Calculated properties

WC run on RbSb in P21/c (remark: doubtful: it includes the strain energy of another functional's geometry) finished: E_f = -0.50 eV/atom [observed: RbSb (P212121): formation enthalpy = -100 kJ/mol (298.15 K, National Bureau of Standards selected value)]
mBEEF run on Zr3Fe2Cu in P4/mmm, (101) surface, 8.9 Å film finished: workfunction = 3.66 eV
PBEsol+D3(BJ) run on InAg3 in P63/mmc finished: electronic DOS in a window of about ±0.2 eV centered on the Fermi energy = 0.308 states/eV per atom
r2SCAN run on ordered FrBr0.4I0.6(110) slab in C2/m, slab thickness = 10.1 Å finished: calculated Eg^dir = 3.879 eV
mBEEF run on 3R β-CuCNS in R3m, Sb-for-S substitution, substituted fraction x = 1/8 (remark: doubtful: it includes the strain energy of another functional's geometry) finished: substitution energy = 1.74 eV
N12 run on Co4Hf2SiGe3 in Amm2 finished: volume per atom = 13.6 Å3/atom
rVV10 run on Hf2SiAsTe2 in P-4m2, sheet, 1 layer finished: electronic DOS in a window of about ±0.2 eV centered on the Fermi energy = 0.230 states/eV per atom
r2SCAN run on ordered AlP0.2Sb0.8(100) slab in I-4, slab thickness = 19.0 Å finished: ionization energy = 4.87 eV
optB86b-vdW+SOC run on GaTi3, (111)-oriented film, roughly 9 angstroms thick finished: calculated band gap = 0.00 eV
optB88-vdW run on 4Ha-TaSe2, Br-for-Se substitution (site 1 of 4), substituted fraction x = 1/24 (remark: doubtful: it includes the strain energy of another functional's geometry) finished: substitution energy = -0.50 eV
vdW-DF run on IrBaGe in P213 finished: calculated band gap = 0.00 eV
r2SCAN run on Nb2PtAl3 in P63/mmc finished: unit-cell parameter a = 5.200 Å, length of lattice vector c = 7.990 Å, density = 8.196 g/cm^3, avg. NN distance rNN = 2.624 Å, shortest interatomic distance = 2.522 Å
r2SCAN+D3(BJ) run on Zr2Hf5C3N4 in Cm, Bi-for-Zr substitution (next to 3 C and 3 N), substituted fraction x = 1/6 finished: electronic DOS in a window of about ±0.4 eV centered on the Fermi energy = 0.219 states/eV per atom
r2SCAN run on TaW2Mo in Immm, (010) surface, 6.7 Å film finished: workfunction = 4.80 eV
MACE-MPA-0 (machine-learned potential) run on Ni2Ge3O8 in C2/m finished: bulk modulus B0 = 137 GPa
HSE06 run on TlNa2PO4(100) slab in I-42m, slab thickness = 5.6 Å finished: surface energy per unit area = 0.31 J/m²